First-principles data

NiBaO3 in P6_3mc, no. 186, +2.25% (0001) biaxial strain, out-of-plane dimension fixed | DFT-PBEsol | calculated Eg^dir 1.298 eV
C12H10I2ZnN2O4 in P-1, no. 2 | vdW-DF-C09 | calculated Eg^dir 1.498 eV
BaGe4O9 in P321, no. 150 | r²SCAN+rVV10 | calculated Eg^dir 4.043 eV
C24H15F6O8PS8 in P-1, no. 2 | HSE06+D3 | calculated Eg^dir 0.359 eV
BiScTe3 in P-1, no. 2 | B3PW91 | calculated Eg^dir 1.982 eV
ScBaGeF in P4/nmm, no. 129 | r²SCAN0 | calculated Eg^dir 2.253 eV
WO3 in P-42_1m, no. 113, -0.8% strain applied along the [001] axis | DFT-HSE06 | calculated Eg^dir 2.584 eV [experiment: unstrained WO3 (P21/c): smallest direct gap 3.5 eV (direct optical gap, photoelectrochemical)]
rock salt YN, +2.25% [001]/[110] shear strain | DFT-PBEsol (remark: doubtful: the gap is so narrow that the bands may be crossed or inverted) | calculated Eg^dir 0.403 eV [experiment: unstrained YN (Fm-3m): smallest direct gap 1.45 eV (powder, optical absorption edge)]
C22H18N2O2S4 in P2_1/c, no. 14, pressure: 2 GPa | DSH | calculated Eg^dir 2.893 eV
CuRbCs4Sb2 in R-3m, no. 166, +1% strain applied along the [1-100] axis | B3LYP | calculated Eg^dir 1.885 eV
InCd2LiSe4 in I-42m, no. 121, under biaxial strain of -3% in the (001) plane | vdW-DF | calculated Eg^dir 1.303 eV
AgScOSe in P4/nmm, no. 129 | DSH | calculated Eg^dir 2.194 eV
PtNiCs4Se4 in Cm, no. 8 | DFT-PBEsol | calculated Eg^dir 0.847 eV
ordered Mg0.25Cd0.75S0.5Se0.5 in R3m, no. 160 | TASK | calculated Eg^dir 2.428 eV
Ga2Te5 in Cmc21, +1.6% uniaxial strain along [100], other dimensions held | rev-vdW-DF2 | calculated Eg^dir 0.695 eV [experiment: Ga2Te5 (I4/m): smallest direct gap 1.36 eV (film, optical absorption corrected for scattering)]
Zn5HgS5Se in P3m1, no. 156 | AM05 | calculated Eg^dir 0.967 eV
Ruddlesden-Popper Sr2TiO4 in I4/mmm, +3% shear strain between [110] and [001] | DFT-HSE06 | calculated Eg^dir 3.688 eV | total energy per atom referenced to zero strain 2.847 meV atom⁻¹ | shearing stress (τ) 2.240 GPa
Ca2NbN3 in C2/c, -1% biaxial strain in the (010) plane | B1WC | calculated Eg^dir 3.527 eV
PbSrPI in Pmm2, no. 25 | DFT-HSE06 | calculated Eg^dir 1.732 eV | median energy of optical transitions 4.369 eV
coesite (SiO2) in C2/c, +1.6% biaxial strain in the (010) plane | evGW@r²SCAN | calculated Eg^dir 9.667 eV [experiment: unstrained SiO2 (P42/mnm): optical gap 8.75 eV (single crystal, 290 K, optical absorption threshold)]
AlSr2BaO4F in I4/mcm, no. 140, under biaxial strain of -0.8% in the (110) plane | DFT-HSE06 | calculated Eg^dir 6.210 eV | hole effective mass (harmonic mean over directions) 1.768 m0 | total energy per atom referenced to zero strain 1.219 meV atom⁻¹ | direction-averaged in-plane stress σip (positive for tension) -1.668 GPa
Al2Mg2Se5 in P-3m1, no. 164, +4.5% [1-100]/[0001] shear strain | DFT-r2SCAN | calculated Eg^dir 1.889 eV
TiCuTlTe3 in P2_1/m, no. 11 | DFT-HSE06 | calculated Eg^dir 0.724 eV
CsAuS2O8 in P-1, on the lattice of RbAuS2O8 | DFT-PBEsol | calculated Eg^dir 2.081 eV